Simulation summary

Q: What does r²SCAN give for ScPtP (Pnma)?
A: The G-modulus is 69 GPa and the Young's modulus (Y) is 180 GPa.

In experiments on CaSnN2 (R-3m), the band gap is 2.3 eV (UV-vis diffuse reflectance).
Task: estimate the evGW0 from r²SCAN result for CaSnN2 (R-3m).
Answer: smallest direct gap from eigenvalue self-consistent GW0 2.91 eV